Simulation summary

TiCu6Al (space group Pmm2) by HSE06 → mean density of states in a window of roughly ±0.2 eV centred on EF 0.231 states/eV per atom
Mg2LaTaO6 (space group C2/m) by HSE06 → average distance from the Mg site to its 5 nearest neighbors 2.027 Å
ordered In0.75Al0.25P0.5Sb0.5 (space group P3m1), biaxial ε∥ = -1%, (10-10) plane by PBEsol → volume per atom 28.1 Å3/atom
BaIrRhO6 (space group P-31m) by r2SCAN → volume per atom 15.0 Å3/atom
TaIr (space group Pnma) by r2SCAN → density ρ 19.07 g cm⁻³, average distance from the Ir site to its 11 nearest neighbors 2.794 Å
NaCdF3 (space group R3c), uniaxial [11-20] strain of +2%, laterally clamped by PBEsol → optical transition energy (median) 10.96 eV, E_strain 1.019 meV/atom, stress along the uniaxial loading direction (positive for tension) 1.726 GPa
SrBaAs (space group I4/mmm) by PBEsol → volume per atom 33.4 Å3/atom
CoFeAl (space group I4mm) by revTPSS → ΔHf -0.28 eV/atom
LiFeHfTiO6 (space group R3) by HSE06 → volume per atom 10.7 Å3/atom
Mn3Sn2 (space group Pnma), biaxial ε∥ = -2.25%, (001) plane by mTASK → mean density of states in a window of roughly ±0.4 eV centred on EF 0.423 states/eV per atom, spin polarization near the Fermi level -45.91 %, largest atomic spin magnetic moment 3.658 Bohr magnetons [experiment: unstrained Mn3Sn2 (Pnma): ordered moment 2.3 μB (powder, for Mn, neutron diffraction at low temperature)]
C14H9I (space group Pnma) by LDA → effective mass of electrons 1.97 m_0
ordered HTa0.5Nb0.5O3 (space group R3) by MACE-MPA-0 (machine-learned potential) → ΔHf -2.09 eV/atom
CaInPb (space group P63/mmc), at 2 GPa by r2SCAN → volume per atom 27.4 Å3/atom
ScCd2TaO6 (space group P4/mmm) by PBEsol → volume per atom 12.7 Å3/atom
Co3Ni (space group P-6m2), biaxial ε∥ = +0.5%, (0001) plane by PBEsol → mean density of states in a window of roughly ±0.2 eV centred on EF 0.970 states/eV per atom, mean carrier speed at the Fermi energy 3.028 10⁵ m/s, spin polarization near the Fermi level -67.48 %, largest atomic spin magnetic moment 1.692 Bohr magnetons
Co3PdGe4 (space group C2/m) by HSE06 → volume per atom 13.6 Å3/atom
CO2 (space group Pbcn), pressure: 6 GPa by rVV10 → volume per atom 11.0 Å3/atom [experiment: CO2 (Pa-3) at ambient pressure: volume 14.82 Å³/atom (150 K, diffraction)]
C12H12N2Te2 (space group P-1), pressure: 8 GPa by r2SCAN+D3(BJ) → volume per atom 8.6 Å3/atom [experiment: C12H12N2Te2 (P-1) at ambient pressure: volume 11.63 Å³/atom (93 K, diffraction)]
CdF2, sheet by r2SCAN → average nearest-neighbor distance 2.256 Å, distance between the outermost atomic planes 1.970 Å, a-axis lattice constant 3.515 Å, average distance from the F site to its 3 nearest neighbors 2.256 Å
Ca2AuCu4As3 (space group P-4m2), -1.2% biaxial strain in the (001) plane by r2SCAN → volume per atom 17.5 Å3/atom
KCoAu3C6N6 (space group P312) by PBEsol (remark: doubtful: the run may have ended in a false, metastable or unconverged electronic or spin state) → net magnetic moment μ 0.06 μ_B/atom
Heusler ScPt2Al by HSE06 → volume per atom 16.0 Å3/atom
NaHSe (space group P4/nmm) by BEEF-vdW (remark: doubtful: it relaxed to a cell whose proportions differ from the given one's by over 8%; without LO-TO splitting) → ω_max(Γ) 2361 cm-1
In3Ga3N3PAs2 (space group P1) by r2SCAN-L → mean density of states in a window of roughly ±0.4 eV centred on EF 0.153 states/eV per atom